PBEsol predicts that sederholmite (NiSe) (remark: doubtful: the k-mesh, or the interpolation on it, may be too coarse) has a ρ(300 K) of 25.3 uOhm cm.
PBEsol gives AlB2-type ZrB2 (under 5 GPa) a ρ(300 K) of 4.5 uOhm cm. As measured, ZrB2 (AlB2-type hexagonal, P6/mmm) at ambient pressure has a resistivity of 10 μΩ cm (ceramic, 300 K, four-probe ac resistivity).
PBEsol gives NaTl-type LiZn (Fd-3m) ([001]–[110] shear strain: +3.6%) a ρ(300 K) of 7.5 uOhm cm.
PBEsol gives B2 MgAg ((110) in-plane biaxial strain of +2.4%) a ρ(300 K) of 4.3 uOhm cm. As measured, unstrained MgAg (Pm-3m) has a resistivity of 4.873 μΩ cm.
r²SCAN predicts that fcc Cu ((001) in-plane biaxial strain of -0.8%) has a ρ(300 K) of 1.7 uOhm cm. Measurements on unstrained Cu (Fm-3m) find a resistivity of 1.67 μΩ cm (pure copper).
PBEsol predicts that hcp Y (P63/mmc) (at 3 GPa) has a ρ(300 K) of 53.2 uOhm cm. In experiments on Y (hcp, P63/mmc) at ambient pressure, the resistivity is 58.8 μΩ cm (298 K).
r²SCAN gives Mo1 Ta1 (P4/nmm) a ρ(300 K) of 6.1 uOhm cm.
PBEsol gives NiAs-type ScTe (P63/mmc) a ρ(300 K) of 47.9 uOhm cm.